Pb5C3Ge2 (P3m1); WC; electronic DOS in a window of about ±0.2 eV centered on the Fermi energy 0.287 states/eV per atom
CsFeSb (P4/nmm); PBEsol; mean atomic volume 36.5 Å³/atom
NaNCO (R3m), at 12 GPa; HSE06@PBE; calculated band-gap energy 6.17 eV
C4H4GaI3N2 (P-1), (001) plane strained biaxially by +1.6%; HSE06+D3(BJ); calculated Eg^dir 3.369 eV
Hg3PbS2Se2 (Cmm2); PBEsol; mean atomic volume 28.4 Å³/atom
RhCoNi2Cu2 (Cm); MACE-MPA-0 (machine-learned potential); Voigt–Reuss–Hill shear modulus 70.87 GPa; aggregate Young's modulus Y (VRH) 187.3 GPa; Poisson's ratio from the Hill-averaged bulk and shear moduli 0.322; longitudinal wave speed cL in a polycrystal 5.361 km/s; transverse elastic wave velocity in the polycrystal 2.749 km/s; θD^el 400.5 K
Mn2Fe3Co3 (R-3m); MEAM (force field) (remark: without LO-TO splitting); top zone-centre optical mode 287 cm-1
MgSn2Br6 (C2/m); LDA; calculated Eg^dir 2.689 eV
wurtzite zinc telluride, +2% strain along [11-20], no Poisson relaxation; HSE06; calculated Eg^dir 2.056 eV; hole effective mass (harmonic mean over directions) 0.313 m0; elastic strain energy 2.287 meV per atom; stress along the uniaxial loading direction (positive for tension) 1.551 GPa; vs lab value: ZnTe (P63mc): band gap = 2.3 eV (nanostructure, micro-photoluminescence of single nanowires at room temperature); unstrained ZnTe (zincblende, F-43m): hole mass = 0.65 m_e (300 K)
Sc3WN4 (P2/c); PBEsol; mean atomic volume 10.6 Å³/atom
CrZn (P4/nmm), up-down-up-down spin configuration; rMS-RPBEl; calculated band-gap energy 0.00 eV
Ru2AgCu4 (R3m), (0001) plane strained biaxially by +2.25%; r²SCAN; electronic DOS in a window of about ±0.2 eV centered on the Fermi energy 0.835 states/eV per atom; elastic strain energy 14.84 meV per atom; average in-plane stress (σxx + σyy)/2 (tensile > 0) 7.705 GPa
Li2RhGa (F-43m), (001) plane strained biaxially by +1.2%; PBEsol; lowest zone-center optical phonon frequency (negative if imaginary) 175.0 cm-1
In5AsSb4 (Cmmm); PET-OMAD-S (machine-learned potential) (remark: without LO-TO splitting); top zone-centre optical mode 137 cm-1
Ag2SnSbSe4 (P2/m); PBEsol; electronic DOS in a window of about ±0.2 eV centered on the Fermi energy 0.217 states/eV per atom
Cd3ZnS4 (P-43m); HSE06; calculated band-gap energy 2.42 eV
C8H5ClN4 (P-1), at 3 GPa; vdW-DF3-opt2; mean atomic volume 9.2 Å³/atom
Ca2SF2 (P-3m1); r²SCAN; E_f -3.50 eV per atom
MgVBr6 (R-3), (0001) plane strained biaxially by -1.5%; r²SCAN; mean atomic volume 25.9 Å³/atom
W2RuCo2Si4 (P3m1); HSE06; electron band mass 0.79 m0
Ga2SbP3 (P3m1); r²SCAN; electronic DOS in a window of about ±0.4 eV centered on the Fermi energy 0.238 states/eV per atom
NbReSe4 (Pm); rVV10; hole effective mass (harmonic mean over directions) 1.105 m0; Voigt–Reuss–Hill shear modulus 29.54 GPa; aggregate Young's modulus Y (VRH) 73.90 GPa; Poisson's ratio from the Hill-averaged bulk and shear moduli 0.251
IrIn2 (Fddd), +3% biaxial strain in the (001) plane; optB88-vdW; calculated band-gap energy 0.00 eV
Zr3Al4 (Immm); PET-OMat-S (machine-learned potential); E_f -0.47 eV per atom
TaCoNiTi (F-43m); MS2; electronic DOS in a window of about ±0.2 eV centered on the Fermi energy 0.821 states/eV per atom; Fermi velocity averaged over the Fermi surface 2.185 10⁵ m/s; spin polarisation near the Fermi level -12.81 %; largest atomic spin magnetic moment 1.483 μ_B
InAlS2 (C2/m); r²SCAN+rVV10; mean atomic volume 24.8 Å³/atom
Fe3Co3Pd2 (P4mm), at 3 GPa; PBEsol+DMFT; largest lasting magnetic moment of any d shell in the paramagnetic regime 2.586 μ_B; maximum instantaneous local moment of a d shell 2.801 μ_B
Ni5SnP (P4/mmm); PBEsol; electronic DOS in a window of about ±0.2 eV centered on the Fermi energy 0.592 states/eV per atom; Voigt–Reuss–Hill shear modulus 68.75 GPa; aggregate Young's modulus Y (VRH) 185.0 GPa; elastic tensor component C11 285.2 GPa; elastic tensor component C12 161.1 GPa; elastic tensor component C13 152.9 GPa
LiOsCl6 (R-3m), at 1 GPa; HSE06 (remark: doubtful: the cells may be in different spin or electronic states, so their differences needn't come from the stated change); magnetic moment 0.38 Bohr magnetons per atom
Co3Ga (Cmcm), with the lattice vectors of Co3Si; PBEsol; magnetic moment 0.78 Bohr magnetons per atom
YLuC3N6 (R3), with the lattice vectors of LuScC3N6; PBEsol; calculated band-gap energy 3.59 eV
LiLuRhSb (F-43m), on the lattice of LiScRhSb; HSE06; calculated Eg^dir 1.493 eV; hole effective mass (harmonic mean over directions) 0.242 m0